DFT results

Crystal  Symmetry  Method  Remark  Result  observed
W₂RhPt₅  No. 38  r²SCAN  -  reflectance at 450 nm 61 %; reflectance at 550 nm 58 %; reflectance at 633 nm 60 %; reflectance at 650 nm 61 %  -
α-rubidium azide  No. 140  r²SCAN  -  compression modulus 21 GPa  bulk modulus = 18.4 GPa (295 K, in-situ high-pressure X-ray diffraction)
MgMoNi₁₄  No. 123  r²SCAN  -  closest Ni–Ni contact distance 2.45 angstrom; Mg–Ni nearest-neighbor distance 2.50 angstrom; Mo–Ni nearest-neighbor distance 2.50 angstrom  -
Am₃O₄Br  No. 63  r²SCAN  -  average atomic basin volume of americium from Bader analysis 19.2 Å³; average atomic basin volume of oxygen from Bader analysis 14.7 Å³; average atomic basin volume of bromine from Bader analysis 34.4 Å³  -
CuMn₂Se₂S₂  No. 216  r²SCAN  -  plasma frequency ωp 2.19 eV; root mean square (RMS) electron velocity on the Fermi surface 3.04 ×10⁵ m/s; ρ0 × λ 35.3 ×10⁻¹⁶ Ω m²; spin polarization P of the electric current 100 %  -
manganese hexafluorozirconate  No. 148  r2SCAN+U  -  splitting between the top valence band and the next same-spin band 0.01 eV  -
LiFeF₅  No. 15  r2SCAN+U  -  splitting between the top valence band and the next same-spin band 0.00 eV  -
PaIBr₃  No. 12  HSE06  -  computed direct band gap 2.72 eV  -
Sc₂InPuO₈  No. 65  r2SCAN+U  -  net magnetic moment μ 0.00 μB/atom  -
SnAs₃  No. 166  r²SCAN  -  plasma frequency ωp 3.94 eV; root mean square (RMS) electron velocity on the Fermi surface 8.04 ×10⁵ m/s; ρ0 × λ 26.5 ×10⁻¹⁶ Ω m²; lowest Drude plasma frequency 3.64 eV; maximum plasma frequency 4.47 eV; ρλ along the most favorable axis 20.8 ×10⁻¹⁶ Ω m²  -
MnSiTe₃  No. 148  r2SCAN+rVV10  -  manganese electric field gradient (Vzz) -0.98 ×10²¹ V/m²; Mn-site field-gradient asymmetry parameter 0.00; Mn quadrupolar coupling constant CQ (absolute value) 7.85 MHz; highest pure quadrupole resonance frequency of manganese 2.35 MHz; silicon electric field gradient (Vzz) -2.67 ×10²¹ V/m²; Si-site field-gradient asymmetry parameter 0.00  -
Sc₄PS₃  No. 221  r²SCAN  -  elastic shear modulus 67.1 GPa; E-modulus 166 GPa; lateral contraction ratio ν 0.24; mass density 3.56 g/cc; bulk modulus under hydrostatic loading 107 GPa; A^U 0.86  -
Mg₃V₄(PO₄)₆  No. 2  HSE06  -  computed direct band gap 3.28 eV  -
CaAgF3  Pnma  r²SCAN  -  band gap pressure coefficient -5.8 meV/GPa; computed dE_g/d ln V 0.40 eV; computed direct band gap deformation potential ∂Eg,dir/∂ln V 0.32 eV; bulk modulus under hydrostatic loading 68.4 GPa  -
NiPd₄In₅  No. 123  r²SCAN  -  ratio of absorption cross-section to particle volume for a small sphere suspended in water at wavelengths of 400 to 700 nm 25 μm²/μm³; ratio of absorption cross-section to particle volume for a small sphere suspended in water at wavelengths of 700 to 1350 nm 6.8 μm²/μm³  -
VAu4  I4/m  r²SCAN  metallic, and in good metals electrons carry most of the heat  PBEsol Wiedemann-Franz electronic thermal conductivity κel at 300 K 15 W m-1 K-1; K/G 3.71; compressional wave velocity 3.48 km/s; transverse acoustic velocity 1.55 km/s; average sound velocity 1.75 km/s; TD 202 K; minimum phonon thermal conductivity 0.55 W m-1 K-1  -
Cr4OF11  P1  r2SCAN+U shifted to the HSE06 gap  -  computed absorption onset energy minus bandgap 0.46 eV; direct optical absorption onset E_onset at 10 μm⁻¹ 3.20 eV; direct absorption coefficient at 589 nm 0.00 per μm; theoretical maximum power conversion efficiency of a 0.5 μm thick solar cell from direct absorption 4.6 %  -
C15H10O2  P-1  r2SCAN+rVV10  -  convex hull distance ΔE_hull 204 meV atom⁻¹; cohesive energy (E_coh) 5.46 eV atom⁻¹; mass density 1.43 g/cc  -
CaAgScTe₃  No. 63  r2SCAN+rVV10  -  energy spacing of the two uppermost valence bands 0.00 eV  -
Y₆Pt₅Au  No. 65  r²SCAN  -  Re(ε) at 633 nm -2.4; absorptive part ε2 of the complex permittivity for 633 nm light 9.6  -
K₃CeHo₂S₆  No. 12  r2SCAN+rVV10 shifted to the HSE06 gap  4f levels left out  direct optical absorption onset E_onset at 1 μm⁻¹ 3.12 eV; computed absorption onset energy minus bandgap 0.19 eV; direct optical absorption onset E_onset at 10 μm⁻¹ 5.50 eV; direct absorption coefficient at 589 nm 0.00 per μm; theoretical maximum power conversion efficiency of a 0.5 μm thick solar cell from direct absorption 2.8 %  -
ordered Hf₀.₅Ti₀.₅Zn₂  No. 216  r²SCAN  -  bare intraband plasma frequency ħω_p 3.85 eV; energy of the lowest plasmon mode 14.61 eV; −ε1/ε2 at 633 nm 0.21; solar absorptivity of the opaque material 41 %; visible light transmission (VLT) through a 10 nm film 27 %; absorptive part ε2 of the interband dielectric function averaged from 800 to 2500 nm 40  -
C₁₃H₁₄Br₂Ti  No. 15  r2SCAN+rVV10  -  band gap pressure coefficient -56.4 meV/GPa; computed dE_g/d ln V 0.64 eV; computed direct band gap deformation potential ∂Eg,dir/∂ln V 0.60 eV; bulk modulus under hydrostatic loading 11.3 GPa  -
Hf2V3Fe  P63/mmc  r²SCAN  -  number of electrons in occupied 5d states per Hf atom 3.2; EF-referenced center of mass of the occupied Hf 5d partial DOS -1.50 eV; number of electrons in occupied 3d states per V atom 3.9; EF-referenced center of mass of the occupied V 3d partial DOS -1.35 eV; number of electrons in occupied 3d states per Fe atom 6.8; EF-referenced center of mass of the occupied Fe 3d partial DOS -2.22 eV  -
Ba2AgAu  Pmc21  r²SCAN  -  ratio of absorption cross-section to particle volume for a small sphere suspended in water at wavelengths of 400 to 700 nm 36 μm²/μm³; ratio of absorption cross-section to particle volume for a small sphere suspended in water at wavelengths of 700 to 1350 nm 8.1 μm²/μm³  -
Dy3Ag4Sn4  Immm  r²SCAN  -  Ag–Sn nearest-neighbor distance 2.72 angstrom; Dy–Sn nearest-neighbor distance 3.19 angstrom; Dy–Ag nearest-neighbor distance 3.24 angstrom  -
Ti₈Nb₂Rh  No. 12  r²SCAN  -  DOS at the Fermi level 1.01 per eV per atom  -
Ca₇Ni₄Ge₁₃  No. 83  r²SCAN  -  Ni–Ge nearest-neighbor distance 2.38 angstrom; closest Ge–Ge contact distance 2.51 angstrom; Ca–Ge nearest-neighbor distance 2.97 angstrom  -
ScNbSb  No. 139  r²SCAN  -  Re(ε) at 633 nm -2.5; absorptive part ε2 of the complex permittivity for 633 nm light 21  -
Rb₂CaYbBi₂  No. 115  r2SCAN+rVV10  -  elastic shear modulus 9.5 GPa; E-modulus 24.5 GPa; lateral contraction ratio ν 0.28; mass density 5.32 g/cc; bulk modulus under hydrostatic loading 18.7 GPa; A^U 0.98  -
La₂MgAu₄Al₃  No. 115  r²SCAN  -  cell volume per atom 21.3 Å³ per atom  -
Y2InN  R-3m  r²SCAN  -  cell volume per atom 21.1 Å³ per atom  -